compound, symmetry, case, functional, remark, result, experiment
tetragonal LaGd4Y3O8Te2F4, P4mm, "gap: HSE06, wavelength: 193, period: 100, width: 30, height: 150", "r2SCAN with the gap of HSE06, with independent particles", -, film's refractive index n at 193 nm 2.19; film's extinction coefficient k at 193 nm 1.17, -
trigonal In3O, P-3m1, spin-orbit: if heavy, r2SCAN, -, "logarithmic mean energy of the phonons that couple in r2SCAN, with any correction for spin-orbit coupling 6.3 meV; London penetration depth without defects in r2SCAN, with any correction for spin-orbit coupling 45 nm; coherence length without defects in r2SCAN, with any correction for spin-orbit coupling 89 nm; spread of the superconducting gap over the Fermi surface in r2SCAN, with any correction for spin-orbit coupling 32 %; product of λ and the phonons' mean square energy in r2SCAN, with any correction for spin-orbit coupling 114 meV²", -
orthorhombic Rb2PdTeS, Imm2, -, rev-vdW-DF2, -, density 4.76 g/cm³; energy above competing phases 31 meV/atom, -
rhombohedral CsDyS2, R-3m, -, HSE06, 4f levels left out, computed least direct gap 3.62 eV, -
hexagonal TaBeB(11-24) surface, P63/mmc, -, r2SCAN, -, surface energy 3.7 J/m2, -
rhombohedral Li2MgSe2, R3m, "bands: hse06, direction: fastest, kelvin: 300, field: 100, length: 50", ensemble Monte Carlo (on r2SCAN's valleys corrected by HSE06), still rising where the simulation ends, maximum drift velocity of electrons 1.12 10⁷ cm/s, -
orthorhombic TiCu3Al, Cmcm, -, r2SCAN, -, root-mean-square Fermi velocity 4.23 10⁵ m/s; plasma frequency along a 3.64 eV; plasma frequency along b 3.76 eV; plasma frequency along c 4.31 eV, -
monoclinic Na4CdP2, C2, -, r2SCAN+rVV10, -, net magnetic moment 0.0 μB/atom, -
cubic Ti4Pt4AlGe3, P-43m, -, r2SCAN, -, net magnetic moment 0.1 μB/atom, -
Ga3Al5O12, Pm, -, HSE06, -, volume 10 Å³/atom, -
La2RuIrO7, Imma, (031) surface, r2SCAN, -, surface energy 1.1 J/m2, -
triclinic C17H50Br, P1, "wavelength: 633, thickness: 10", r2SCAN, -, contrast of the reflectance between polarisations at 633 nm 72 points, -
monoclinic PbNd3Sn3TaO14, C2/c, -, r2SCAN, 4f moments left out, net magnetic moment 0.0 μB/atom, -
SiTe2, I-42d, -, r2SCAN, -, volume 35 Å³/atom, -
orthorhombic CdGa2GeAs4, P2221, -, r2SCAN+rVV10, -, lattice thermal conductivity along a at 300 K by the Boltzmann equation in r2SCAN 8.89 W/(m K); lattice thermal conductivity along b at 300 K by the Boltzmann equation in r2SCAN 8.50 W/(m K); lattice thermal conductivity along c at 300 K by the Boltzmann equation in r2SCAN 10.01 W/(m K); free path beyond which half of the heat is carried at 300 K by the Boltzmann equation in r2SCAN 135.6 nm; mean lattice thermal conductivity with one isotope of each element at 300 K by the Boltzmann equation in r2SCAN 9.27 W/(m K); share of the heat-carrying phonons' scattering that is by four-phonon collisions at 300 K by the Boltzmann equation in r2SCAN 12.9 %, -
hexagonal titanium monoxide, P-62m, -, "r2SCAN+U, with independent particles", -, film's extinction coefficient k at 365 nm 2.63; film's refractive index n at 365 nm 2.06, -
Na5Ge3, P63/mcm, -, r2SCAN, -, formation energy 0.0 eV/atom, -
Fe4CoGa, P4/mmm, -, "r2SCAN+DMFT at 600 K with a fixed double counting, paramagnetic, from the conductivity under 0.5 eV", -, plasma energy of the conductivity under 0.5 eV by DMFT 4.39 eV, -
LuMgFeO4, R3m, (10-14) surface, r2SCAN+U, -, surface energy 1.5 J/m2, -
rhombohedral HgIn, R-3m, -, G0W0@r2SCAN, -, lifetime of electrons at 2 eV by G0W0 12.9 fs; inelastic mean free path of electrons at 2 eV by G0W0 20.0 nm; inelastic mean free path of electrons at 5 eV by G0W0 3.8 nm; lifetime of holes at 2 eV by G0W0 10.1 fs; inelastic mean free path of holes at 2 eV by G0W0 13.4 nm, -
cubic nickel diphosphide, Pa-3, -, HSE06, -, net magnetic moment 0.0 μB/atom, -
LiGaGe2P4, I-42m, -, r2SCAN+rVV10, -, formation energy -0.3 eV/atom, -
orthorhombic ordered LuI0.5Br2.5, Fdd2, -, HSE06, -, computed least direct gap 4.81 eV, -
Co3BeSi4, Immm, -, r2SCAN, -, net magnetic moment 0.0 μB/atom, -
gallium antimonide, -, "temperature: 600, bands: hse06, carriers: electrons, doping: 19", "AMSET without the carriers' screening of phonons (r2SCAN's bands fitted to HSE06's, with spin-orbit coupling)", -, share of polar phonons in the pure crystal's scattering of electrons at 600 K 73 %; rate at which polar phonons scatter electrons in the pure crystal at 600 K 4.1 per ps; Seebeck coefficient with 10¹⁹ electrons per cm³ at 600 K by AMSET -172 μV/K, -
orthorhombic Cs6Cd6Te11, Pmc21, -, HSE06, -, computed band gap 1.3 eV, -
monoclinic SbAsO4, C2/c, -, r2SCAN+rVV10, -, volume 12 Å³/atom, SbAsO4 (P21/m): volume = 14.65 Å³/atom (diffraction)
PdBi2, Fm-3m, -, the RPA on formation and cohesion (on r2SCAN's orbitals), -, formation energy by the RPA -0.26 eV per atom; cohesive energy by the RPA 3.14 eV per atom, -
triclinic CdIn3AsSe4, P1, -, r2SCAN+rVV10, without LO-TO splitting, highest zone-center phonon frequency 230 cm-1, -
monoclinic Mo5C2, C2/c, -, r2SCAN, -, volume 13 Å³/atom, -
Sb2Te3, Pnma, no spin, r2SCAN+rVV10, -, volume 35 Å³/atom, "Sb2Te3 (R-3m): volume = 31.97 Å³/atom (302 K, diffraction)"
Li3Ag2F4, P3m1, (10-10) surface, r2SCAN, -, surface energy 0.5 J/m2, -